{"formula": "LaYRh6B2", "sg": "P4/mmm", "case": "Ir incorporated on the Rh sublattice (site 3 of 3), 16.7% Ir", "xc": "PBE", "a [Å]": 4.248, "lattice constant c [Å]": 8.475, "average distance from the dopant site to its 2 nearest neighbors [Å]": 2.124, "change in average atomic volume [%]": 0.281}
{"formula": "TiNbRu2", "sg": "P4/mmm", "case": "neutral Ru vacancy defect, 32-atom cell", "xc": "PBEsol", "mean density of states in a window of roughly ±0.4 eV centred on E_F [states/eV per atom]": 0.688}
{"formula": "TiPdSi2", "sg": "Pmn21", "case": "(100) surface, 5.9 Å film", "xc": "PBEsol", "mean density of states in a window of roughly ±0.2 eV centred on E_F [states/eV per atom]": 0.664}
{"formula": "Mg2Ge2C2SeS", "sg": "Fmm2", "xc": "PBE+D3", "volume per atom [Å³/atom]": 18}
{"formula": "W3MoS4Se4", "sg": "Pm", "case": "neutral Se vacancy defect (site 1 of 4), 24-atom cell, from the pure elements", "xc": "PBE+D3(BJ)", "defect formation enthalpy ΔH_f [eV]": 2.9}
{"formula": "Ir2P", "case": "(111) film, about 10 Å thick", "xc": "optB88-vdW", "mean density of states in a window of roughly ±0.2 eV centred on E_F [states/eV per atom]": 0.334}
{"formula": "ZrGeSi4N8", "sg": "Pm", "xc": "revPBE", "remark": "doubtful: the cell and its end members may not have kept one structure", "energy relative to the composition-weighted average of GeSi2N4 and ZrSi2N4 in their Pm forms [meV atom⁻¹]": 24.24}
{"formula": "AgCu4Al5", "sg": "Cm", "xc": "SevenNet-0 (machine-learned potential)", "volume per atom [Å³/atom]": 15}
{"formula": "TiN", "xc": "PET-OMat-S (machine-learned potential)", "volume per atom [Å³/atom]": 10, "measured": "volume = 9.49 Å³/atom (diffraction)"}
{"formula": "ordered In0.5Al0.5N", "sg": "R-3m", "case": "neutral In vacancy defect, 28-atom cell", "xc": "PBEsol", "maximum local spin moment [μB]": 0.077}
{"formula": "RbO", "sg": "Immm", "xc": "PBE+D3(BJ)", "m_h* (harmonic average over directions) [m₀]": 2.695}
{"formula": "K2Au2GeSe4", "sg": "Fddd", "case": "(010) slab, 10.5 Å film", "xc": "PBE", "EA [eV]": 3.6}
{"formula": "Ga5AlN6", "sg": "Cm", "case": "neutral Al-on-Ga antisite (site 1 of 5), 24-atom cell, from the pure elements", "xc": "PBE", "defect formation enthalpy ΔH_f [eV]": -1.9}
{"formula": "rhombohedral Sb2Se3", "case": "sheet, 1 layer", "xc": "PBE+D3(BJ)", "heat of formation [eV atom⁻¹]": -0.2}
{"formula": "Cu2Al3", "sg": "Immm", "case": "(001) slab, 6.9 Å film", "xc": "LDA", "remark": "doubtful: it includes the strain energy of another functional's geometry", "E_surf [J/m2]": 1.1}
{"formula": "Ga6N3P2As", "sg": "P1", "case": "neutral Ga vacancy defect (site 1 of 6), 24-atom cell, from the pure elements", "xc": "PBEsol+D3(BJ)", "remark": "doubtful: it includes the strain energy of another functional's geometry", "defect formation enthalpy ΔH_f [eV]": 1.6}
{"formula": "ZrTi2N3", "sg": "P-3m1", "xc": "PBEsol", "volume per atom [Å³/atom]": 10}
{"formula": "CoPdGe2", "sg": "Pmn21", "case": "(100) surface, 10.2 Å film", "xc": "revPBE", "mean density of states in a window of roughly ±0.2 eV centred on E_F [states/eV per atom]": 0.499}
{"formula": "SrZn2Cu3", "sg": "P6/mmm", "xc": "r²SCAN", "volume per atom [Å³/atom]": 17}
{"formula": "W3S5Se", "sg": "Cm", "case": "Ta incorporated on the W sublattice (next to 5 S and 1 Se), 1 in 9", "xc": "GFN1-xTB (tight binding)", "calculated largest energy gap near the Fermi level [eV]": 1.612, "calculated E_LUMO − E_HOMO [eV]": 0.000}
{"formula": "Ba3ZrSnO7", "sg": "I4mm", "case": "neutral Ba vacancy defect (site 1 of 3), 24-atom cell", "xc": "PBEsol", "net spin magnetization integrated over the cell [μB]": 2, "maximum local spin moment [μB]": 0.282}
{"formula": "Na3BaSr2P3", "sg": "Amm2", "xc": "GW (G0W0@PBE)", "calculated band gap E_g [eV]": 2.1}
{"formula": "TiNb2CN2", "sg": "P-3m1", "case": "Pb incorporated on the Ti sublattice, 1 in 4", "xc": "PBE", "mean density of states in a window of roughly ±0.4 eV centred on E_F [states/eV per atom]": 0.406}
{"formula": "Au2Cu5", "sg": "C2/m", "xc": "EAM (force field)", "remark": "doubtful: it relaxed to a cell whose proportions differ from the given one's by over 8%", "G_VRH [GPa]": 45.11, "aggregate Young's modulus Y (VRH) [GPa]": 125.7}
{"formula": "monoclinic ZrO2", "sg": "P2_1/c", "case": "(010) slab, 5.2 Å film", "xc": "HSE06@PBE", "EA [eV]": 1.4, "measured": "ZrO2 (phase not stated): electron affinity = 2.5 eV"}
{"formula": "Pt2Si", "sg": "I4/mmm", "case": "neutral Pt vacancy, 24-atom cell", "xc": "PBEsol", "mean radial shift ⟨Δr⟩ of the defect's first neighbours (negative if inward) [Å]": -0.043, "largest displacement of a host atom [Å]": 0.079}
{"formula": "In2Ga2PAs3", "sg": "R3m", "case": "neutral Ga-on-In antisite (next to 3 As and 1 P), 32-atom cell, from the pure elements", "xc": "PBE+D3", "remark": "doubtful: it includes the strain energy of another functional's geometry", "defect formation enthalpy ΔH_f [eV]": -0.3}
{"formula": "Cd2Zn8Te5SSe4", "sg": "Pm", "xc": "PBE", "CBM effective mass [m₀]": 0.10}
{"formula": "ZrSe3", "sg": "P2_1/m", "case": "sheet, 2 layers", "xc": "PBE+D3(BJ)", "cleavage energy [J/m2]": 0.5}
{"formula": "GaSe", "case": "sheet", "xc": "r²SCAN", "valence band maximum below the vacuum level [eV]": 5.8}
{"formula": "InGa2As2Sb", "sg": "Cm", "case": "Ge incorporated on the Ga sublattice, under -1% of biaxial strain in the (001) plane (on the ordered crystal's own axes), 1 in 10", "xc": "r²SCAN", "remark": "doubtful", "energy of substitution [eV]": 1.2}
{"formula": "BiSbTe3", "sg": "C2/m", "case": "sheet, 1 layer", "xc": "HSE06@PBE", "EA [eV]": 4.0}